Calculated properties

trigonal Al3In3N5P [P3m1, #156], lattice parameters set to Ga3Al3N5P values by DFT (LDA) → density of states within about 0.4 eV of the Fermi level 0.028 states/eV per atom
tetragonal CsMnP [P4/nmm, #129], alternating spin-up and spin-down (110) planes by DFT (LDA) → density of states within about 0.4 eV of the Fermi level 1.202 states/eV per atom, largest spin moment on one atom 1.154 μB; vs measured: CsMnP (P4/nmm): ordered moment 3.55 μB (for Mn, at 5 K, by neutron diffraction, on a powder)
triclinic ordered W0.25Mo0.75 [P-1, #2] by DFT-PBEsol → density of states within about 0.4 eV of the Fermi level 0.609 states/eV per atom, energy relative to the P2/m order -1.108 meV/atom
trigonal SSe2TeZr2 [P3m1, #156], uniaxial [1-100] strain of +2%, laterally clamped by r²SCAN+rVV10 → density of states within about 0.4 eV of the Fermi level 0.319 states/eV per atom
trigonal HfN6Si4Zr [P3m1, #156] by DFT-PBEsol → density of states within about 0.4 eV of the Fermi level 0.099 states/eV per atom
monoclinic Pt2S7Sr3 [C2/m, #12], pressure: 1 GPa by DFT-PBEsol (remark: doubtful) → density of states within about 0.4 eV of the Fermi level 0.476 states/eV per atom
TiNb5N6 [Cmmm] by SCAN → density of states within about 0.4 eV of the Fermi level 0.450 states/eV per atom
Co4N [Pm-3m], spins ferromagnetic by DFT-PBEsol → density of states within about 0.4 eV of the Fermi level 1.217 states/eV per atom, spin polarisation near the Fermi level -68.97 %, largest spin moment on one atom 1.899 μB; vs measured: Co4N (Pm-3m): ordered moment 1.43 μB (film, for Co, 300 K, XMCD)
tetragonal AgAl9IrRu [P4mm, #99] by DFT (LDA) → density of states within about 0.4 eV of the Fermi level 0.396 states/eV per atom
monoclinic CoMnO7V2 [C2, #5], [010] axis strained uniaxially by -3% by DFT-PBEsol (remark: doubtful) → density of states within about 0.4 eV of the Fermi level 0.484 states/eV per atom, spin polarisation near the Fermi level -44.77 %
rhombohedral NbO8Zr3 [R-3m, #166], pressure: 2.5 GPa by r²SCAN+rVV10 (remark: doubtful: the average over energy may be far from the value at the Fermi level itself, and can even change the other way) → density of states within about 0.4 eV of the Fermi level 0.321 states/eV per atom
monoclinic ordered W0.125Mo0.875N [Cm, #8] by RPBE → density of states within about 0.4 eV of the Fermi level 0.403 states/eV per atom